DFT results

According to DFT-LDA, rock-salt CaTe in Fm-3m (at 0.5 GPa) has a directional harmonic mean hole mass ⟨1/mh*⟩⁻¹ of 0.282 m_0.
At the DFT-LDA level, rhombohedral RbLaS₂ in R3̄m shows a V/N of 28.7 A^3/atom. In experiments on it, the volume is 30.54 Å³/atom (293 K, diffraction).